At the r2SCAN+rVV10 level, cesium lead fluoride (CsPbF3) (space group Pnma, No. 62) shows a formation enthalpy of -2.73 eV/atom.

According to r2SCAN+rVV10, RaAl2Po2Te2 (space group Cccm, No. 66) has a density of 5.95 g cm⁻³, an energy above the lowest-energy combination of other phases of 5 meV atom⁻¹ and an atomisation energy per atom of 3.62 eV/atom.

At the r2SCAN+rVV10 level, MgH6C2O6S2 (space group P-3, No. 147) shows a V/N of 12.1 Å³ per atom.

At the r2SCAN level, neodymium manganese germanide (NdMn2Ge2) (space group I4/mmm, No. 139) shows a V/N of 19.0 Å³ per atom.

At the r2SCAN level, sodium aluminum tin sulfide (NaAlSnS4) (space group I-4, No. 82) shows a density of 2.75 g cm⁻³, an energy above the lowest-energy combination of other phases of 32 meV atom⁻¹ and an atomisation energy per atom of 3.81 eV/atom.

According to r2SCAN+U, lutetium magnesium vanadium oxide (LuMgV2O6) (space group P1, No. 1) has a V/N of 10.7 Å³ per atom.

At the r2SCAN level, Pt(BF4)F (space group P4/n, No. 85) shows a magnetization M of 0.00 μ_B/atom.

At the PBE level, C15 TiFe2 shows a formation enthalpy of -0.30 eV/atom. Experiment gives TiFe2 (P63/mmc) a formation enthalpy of -81.6 kJ/mol (298 K, solution calorimetry in liquid Al).

According to r2SCAN+rVV10, Ca4Bi2O (space group I4/mmm) has a magnetization M of 0.00 μ_B/atom.

According to r2SCAN, barium vanadium sulfide (BaVS3) (space group P4/mmm, No. 123) has a V/N of 21.4 Å³ per atom. In the lab, BaVS3 (P63/mmc) shows a volume of 21.97 Å³/atom (diffraction).

According to r2SCAN, strontium manganese gallium oxide (Sr2MnGaO6) (space group Fm-3m, No. 225) has a magnetization M of 0.39 μ_B/atom.

According to r2SCAN, La2PtCuGe6 (space group P4mm) has a V/N of 20.0 Å³ per atom.

According to r2SCAN+rVV10, cesium manganese iron arsenide (Cs2MnFeAs2) (space group P-4m2, No. 115) (remark: the magnetic order is undecided) has a maximum local magnetic moment of 3.90 μ_B, a Js of 0.00 T, a magnitude of the spin polarisation P at the Fermi energy of 0.0 % and a lowest energy among non-FM spin configurations, referenced to FM of -248 meV per magnetic atom.

According to r2SCAN, MgFe2AsN (space group Cmcm, No. 63) has a maximum local magnetic moment of 2.32 μ_B, a Js of 0.00 T, a magnitude of the spin polarisation P at the Fermi energy of 0.0 % and a lowest energy among non-FM spin configurations, referenced to FM of -266.7 meV per magnetic atom.

According to r2SCAN+rVV10, cesium lead chloride (CsPbCl3) (space group C2/c, No. 15) has a V/N of 35.7 Å³ per atom. In experiments on CsPbCl3 (Pm-3m), the volume is 35.22 Å³/atom (diffraction).

According to r2SCAN, PdPtCu (space group R3m) has a V/N of 14.1 Å³ per atom.